DFT results

VK3O4 (space group I-42m) by HSE06 hybrid DFT -> calculated Eg^dir 5.189 eV
YFBr2 (space group P63/mmc) by HSE12s -> calculated Eg^dir 5.219 eV
Li5ReN4 (space group Pmmn), (010) surface, 13.4 Å film by r2SCAN meta-GGA -> calculated Eg^dir 2.923 eV
BeCdSSe (space group P3m1), (11-20) surface, 9.5 Å film by HSE06 hybrid DFT -> calculated Eg^dir 2.690 eV
Si5C3 (space group P3m1), (11-20) surface, 6.3 Å film by HSE06 hybrid DFT -> calculated Eg^dir 0.270 eV
zircon-type VScO4 (space group I4_1/amd), (110) facet, d_slab = 4.8 Å by HSE06 hybrid DFT -> calculated Eg^dir 4.404 eV; vs measured: bulk VScO4 (I41/amd): optical gap = 3.49 eV (77 K, lowest band of the luminescence excitation spectrum)
SiSb2Te4 (space group R-3m) by HSE06 hybrid DFT -> calculated Eg^dir 0.532 eV, hole effective mass (harmonic mean over directions) 0.089 mₑ
Sn4GeSe10 (space group C2/m), sheet, 1 layer by HSE06+D3 -> calculated Eg^dir 1.284 eV
ordered PbS0.75Se0.25 (space group P2_1/m), (001) facet, d_slab = 11.9 Å by DFT (PBEsol) -> calculated Eg^dir 0.978 eV
NaRbSe (space group P4/nmm), (100) facet, d_slab = 4.8 Å by HSE06 hybrid DFT -> calculated Eg^dir 2.157 eV
Cu2MgSiSSe3 (space group Cm), (010) facet, d_slab = 11.9 Å by HSE12 -> calculated Eg^dir 2.977 eV
ordered GaP0.4Sb0.6 (space group Imm2) by HSEsol -> calculated Eg^dir 0.745 eV, hole effective mass (harmonic mean over directions) 0.130 mₑ; vs measured: GaP0.4Sb0.6 (alloy, zinc blende, F-43m): band gap = 1.04 eV (film, 300 K, spectroscopic ellipsometry)
ZrSeTe (space group P63mc), sheet, 3 layers by HSE06+D3(BJ) -> calculated Eg^dir 0.932 eV
ZrLi2O3 (space group Cmmm), (010) facet, d_slab = 19.0 Å by vdW-DF-cx -> calculated Eg^dir 4.062 eV; vs measured: bulk ZrLi2O3 (C2/c): smallest direct gap = 5.5 eV (powder, UV-vis diffuse reflectance)
ZnAu2At4 (space group I-42m), (101) facet, d_slab = 11.4 Å by HSEsol -> calculated Eg^dir 1.816 eV
NiRuTi2Sb2 (space group I-42d), (110) facet, d_slab = 10.6 Å by DFT (PBEsol) (remark: doubtful: the gap is so narrow that the bands may be crossed or inverted) -> calculated Eg^dir 0.130 eV